Task: estimate the PBEsol result for Rb₂VPAs in Immm.
Answer: total density of states (TDOS) at EF 0.411 states/eV per atom, spin polarization near the Fermi level 26.59 % and highest spin magnetic moment among all atomic sites 1.751 Bohr magnetons

Task: estimate the r2SCAN+rVV10 result for Sn₂S₂SeTe in P3m1.
Answer: D(E) averaged from about 0.2 eV below to about 0.2 eV above EF 0.208 states/eV per atom

Task: estimate the SevenNet-l3i5 (machine-learned potential) result for TaNb₅C₆ in R32 (3 GPa).
Answer: average volume per atom 11.6 Å^3/atom

Task: estimate the PET-OMAD-S (machine-learned potential) result for ordered Ta₀.₅Nb₀.₅Sb in P1 (ordered, space group Cm).
Answer: energy per atom referenced to the Imm2 atomic arrangement 0.628 meV per atom

Task: estimate the GW (G0W0 from PBE) result for Cs₂PtC₂ in P3̄m1.
Answer: calculated bandgap 1.74 eV

Task: estimate the PBE result for AlSb.
Answer: average volume per atom 30.3 Å^3/atom
Experiment gives it a volume of 28.86 Å³/atom (diffraction).

Task: estimate the PBE result for NaCl-type NdS ((001) biaxial strain, ε = +1%).
Answer: magnetization M 1.84 μ_B/atom

Q: What does PET-MAD-S 1.6 (machine-learned potential) give for YSc2AlN4 in I4/mmm?
A: The single-crystal elastic constant C44 is 141.6 GPa.

Task: estimate the rev-vdW-DF2 result for B₆N₅As in Cm.
Answer: average of the 3 shortest interatomic distances from the As site 2.038 Å

Task: estimate the WC result for La₂CrO₆ in I4̄2m ((001) biaxial strain, ε = -1%).
Answer: CBM effective mass 1.33 m0

Q: What does PET-OMat-S (machine-learned potential) give for Bi-IV (+1% (001) biaxial strain, out-of-plane dimension fixed)?
A: The elastic strain energy is 2.693 meV per atom and the average in-plane normal stress (+ tensile, − compressive) is 0.710 GPa.

Task: estimate the GW (G0W0 from PBEsol) result for K₃As in Fm3̄m.
Answer: calculated minimum direct band gap 1.350 eV

Q: What does r2SCAN give for PdNi3Si4 in Pm (on the lattice of PdNi3Ge4)?
A: The D(E) averaged from about 0.2 eV below to about 0.2 eV above EF is 0.281 states/eV per atom.

Task: estimate the PBEsol result for CoNiCu in Imm2 (+3.6% shear strain between [010] and [100]).
Answer: magnetization M 0.75 μ_B/atom

Q: What does PBEsol give for NaCl-type CdTe ((001) biaxial strain, ε = -0.5%)?
A: The average volume per atom is 26.6 Å^3/atom.
Measurements on unstrained CdTe (F-43m) find a volume of 34.01 Å³/atom (diffraction).

Task: estimate the AM05 result for TiPt₃Si₄ in Pm ((001) biaxial strain, ε = -2.25%) (remark: doubtful: the average over energy may be far from the value at the Fermi level itself, and can even change the other way).
Answer: D(E) averaged from about 0.2 eV below to about 0.2 eV above EF 0.564 states/eV per atom

Task: estimate the LDA result for Fe₄Co₃Pt in Im3̄m.
Answer: calculated bandgap 0.00 eV

Q: What does GLLB-SC give for Cd6SSe2Te3 in Cm?
A: The calculated minimum direct band gap is 0.905 eV.

Task: estimate the HSE06 result for Ba₂ScNbO₆ in P4/mmm (+1% axial strain in the [110] direction).
Answer: calculated bandgap 1.67 eV

Task: estimate the LDA result for CoCu in Cmmm.
Answer: D(E) averaged from about 0.2 eV below to about 0.2 eV above EF 1.147 states/eV per atom, ⟨vF⟩ 2.871 10⁵ m/s, spin polarization near the Fermi level -63.70 % and highest spin magnetic moment among all atomic sites 1.377 Bohr magnetons

Q: What does PBEsol give for NaLiSe in P4/nmm?
A: The total (electronic + ionic) dielectric constant is 7.7.

Q: What does PBEsol give for ordered WS₀.₅Se₁.₅ in P3m1 (remark: doubtful: it includes the strain energy of another functional's geometry)?
A: The ΔHf is -0.67 eV/atom.

Q: What does PBE give for TaWCr₂N₂ in P4mm (remark: doubtful)?
A: The ρ_calc is 12.50 g cm⁻³, the mean nearest-neighbour distance is 2.082 Å, the cell parameter a is 2.997 Å, the length of lattice vector c is 7.347 Å and the average of the 5 shortest interatomic distances from the Ta site is 2.183 Å.

Q: What does PBEsol give for ordered Hf₀.₅Zr₀.₅ in Pm3̄m?
A: The ΔHf is 0.12 eV/atom.